BaVO6As (space group P21/c, #14) was studied in r2SCAN, where its Bader volume averaged over Ba sites equals 24.6 Å^3, its Bader volume averaged over V sites equals 6.6 Å^3, its Bader volume averaged over As sites equals 7.6 Å^3 and its Bader volume averaged over O sites equals 15.3 Å^3.
Ga4PtIrSc2 (space group Amm2, #38) was studied in r2SCAN, where its 4s-projected electron count per Ga site in the occupied bands equals 1.1, its occupied Ga 4s band center relative to the Fermi level equals -7.02 eV, its 4p-projected electron count per Ga site in the occupied bands equals 2.3 and its occupied Ga 4p band center relative to the Fermi level equals -3.45 eV.
Within r2SCAN, MoNb2Ti4 (space group P-1, #2) is found to have a 3d-projected electron count per Ti site in the occupied bands of 2.9, an occupied Ti 3d band center relative to the Fermi level of -1.25 eV, a 4d-projected electron count per Nb site in the occupied bands of 4.4, an occupied Nb 4d band center relative to the Fermi level of -1.72 eV, a 4d-projected electron count per Mo site in the occupied bands of 5.4 and an occupied Mo 4d band center relative to the Fermi level of -1.96 eV.
ScZnAlSn (space group Pmmm) was studied in r2SCAN, where its cell volume per atom equals 18.6 A^3/atom.
Sr7Ba5 (space group C2/m, #12) was studied in r2SCAN, where its stiffness matrix element C44 equals 2.1 GPa, its stiffness matrix element C55 equals 10.8 GPa, its stiffness matrix element C66 equals 10.6 GPa, its stiffness matrix element C15 equals 0.1 GPa, its stiffness matrix element C25 equals 0.1 GPa and its stiffness matrix element C35 equals -0.1 GPa.
Within r2SCAN, Fe2Y5B6 (space group R-3m, #166) is found to have a logarithmic volume derivative of the magnetic moment of 3.52 and a bulk modulus B of 76.1 GPa.
CdTl2KCl5 (space group Immm, #71) was studied in r2SCAN+rVV10, where its conduction-band effective mass along c equals 0.28 m_0, its electron mass parallel to the b-axis equals 0.42 m_0 and its electron mass parallel to the a-axis equals 0.54 m_0.
Yb2KF7 (space group Cmmm, #65) was studied in r2SCAN, where its main component V_zz of the EFG tensor at K equals -1.79 ×10²¹ V/m², its η of the EFG at K equals 0.50, its unsigned quadrupole coupling constant (QCC) of K equals 2.61 MHz and its highest zero-field quadrupole resonance frequency of the K nuclei equals 1.36 MHz.
C5H3N3O2 (space group P21/c, #14) was studied in r2SCAN+rVV10 shifted to the HSE06 gap, where its refractive index at 589 nm for light polarized at 63° to a equals 1.48, its refractive index at 589 nm for light polarized along b equals 1.98 and its refractive index at 589 nm at 21° to the c axis equals 2.08.
ZnLiKS2 (space group I-4m2, #119) was studied in r2SCAN shifted to the HSE06 gap, where its direct absorption onset at α = 1 μm⁻¹ equals 3.76 eV, its theoretical absorption onset relative to the band gap equals 0.08 eV, its direct absorption onset at α = 10 μm⁻¹ equals 4.45 eV, its α_dir(589 nm) equals 0.00 per μm and its η_max of an ideal 0.5 μm thick solar cell (direct transitions only) equals 0.4 %.
Within r2SCAN, Au2CuPd (space group Fm-3m, #225) is found to have an interband ε_2 at 3 eV of 8.5 and an interband ε_2 at 5 eV of 4.7.
Within r2SCAN+rVV10, SnBa2SbP (space group P21/m, #11) is found to have a theoretical direct band gap of 0.60 eV and a theoretical band gap with SOC of 0.07 eV.
Within HSE06, SnHg2Cl2 (space group R-3m, #166) is found to have a theoretical direct band gap of 1.50 eV, a theoretical band gap with SOC of 1.47 eV and a theoretical smallest direct gap including spin–orbit coupling (SOC) of 1.47 eV.
C34H35N3O2 (space group P1, #1) was studied in HSE06, where its theoretical band gap equals 3.97 eV.
Within r2SCAN+rVV10, HfCs2I5Cl (space group I4mm, #107) is found to have a valence-band separation E_v1 − E_v2 of 0.00 eV.
RuBr3 (space group Pmmn, #59) was studied in r2SCAN+rVV10, where its elastic shear modulus equals 10.1 GPa, its tensile modulus equals 25.7 GPa, its Poisson's ratio (μ) equals 0.28, its density ρ equals 5.35 g cm⁻³, its bulk modulus B equals 16.6 GPa and its universal anisotropy index (5G_V/G_R + K_V/K_R − 6) equals 4.3. Experimentally, it has a density of 5.42 g/cm³ (single crystal, directly measured density) and a bulk modulus of 14 GPa (beta, chain structure with Ru-Ru dimers, 300 K, high-pressure synchrotron powder XRD).
AgGdRaSe3 (space group Cmcm, #63) was studied in HSE06, where its theoretical direct band gap equals 2.46 eV and its theoretical band gap with SOC equals 2.05 eV.
Within r2SCAN, Sn4Ir3MgSr2 (space group P-4m2, #115) is found to have an optical dielectric constant (real part, 633 nm) of -4.4 and an ε_2 at 633 nm of 11.
PtPd2Fe (space group P4/mmm, #123) was studied in r2SCAN, where its K_0 equals 206 GPa.
Bi4CaS7 (space group Cm, #8) was studied in HSE06, where its theoretical band gap equals 1.71 eV.
Ir2Ca2Ge2C (space group C2/m, #12) was studied in r2SCAN, where its elastic shear modulus equals 48.7 GPa, its tensile modulus equals 123 GPa, its Poisson's ratio (μ) equals 0.27, its density ρ equals 8.11 g cm⁻³, its bulk modulus B equals 86.9 GPa and its universal anisotropy index (5G_V/G_R + K_V/K_R − 6) equals 0.71.
Within r2SCAN, CaCo6Ga12 (space group R-3m) is found to have a cell volume per atom of 15.0 A^3/atom.
Within r2SCAN, AlIn2Pt9 (space group P4/mmm, #123) is found to have a CIE L* of 85, an a* (CIELAB colour) of -5, a b* value of 2 and a C* value in CIELAB color space of 6.
In3Rh4Ca (space group P4/mmm, #123) was studied in r2SCAN, where its ħω_p (intraband, unscreened) equals 3.79 eV, its minimum Drude plasma frequency over polarization directions equals 3.49 eV, its lowest volume plasmon energy E_p equals 12.26 eV, its −Re(ε)/Im(ε) at a wavelength of 633 nm equals 0.04, its solar absorptance α_s (opaque) equals 45 % and its VLT (10 nm film) equals 26 %.
Within r2SCAN, Pt4ZrCa2Ge3 (space group P-4m2, #115) is found to have an interband ε_2 at 0.5 eV of 58, an interband ε_2 at 0.75 eV of 33, an interband ε_2 at 1 eV of 24, an interband ε_2 at 1.25 eV of 18, an interband ε_2 at 1.5 eV of 17 and an interband ε_2 at 2 eV of 15.
Within r2SCAN, ScCuAs2 (space group I4/mmm) is found to have a cell volume per atom of 16.9 A^3/atom.
SnAg2F6 (space group P21/c, #14) was studied in r2SCAN, where its nearest-neighbour Sn–F distance equals 1.97 Å and its nearest-neighbour Ag–F distance equals 2.41 Å.
Within r2SCAN, V2Rh3Pt3 (space group Pmmm) is found to have a spontaneous magnetization of 0.11 T and a spin polarization at the Fermi level of 32 %.
PuAgKS3 (space group Cmcm, #63) was studied in r2SCAN+rVV10, where its spacing between the uppermost valence band and the next one of like spin equals 0.18 eV.
HgAg2SiSe2S2 (space group C2, #5) was studied in r2SCAN, where its occupied Se 4p band center relative to the valence band maximum equals -2.88 eV, its 3p-projected electron count per S site in the occupied bands equals 4.8 and its occupied S 3p band center relative to the valence band maximum equals -3.34 eV.
Au5Ho2F21 (space group P-1, #2) was studied in r2SCAN, where its nearest-neighbour Au–F distance equals 1.90 Å and its nearest-neighbour Ho–F distance equals 2.13 Å.
Within r2SCAN+U, Sm2MnTiO6 (space group P21/c) is found to have a paramagnetic Curie temperature θ_p with 4f moments omitted of -15 K.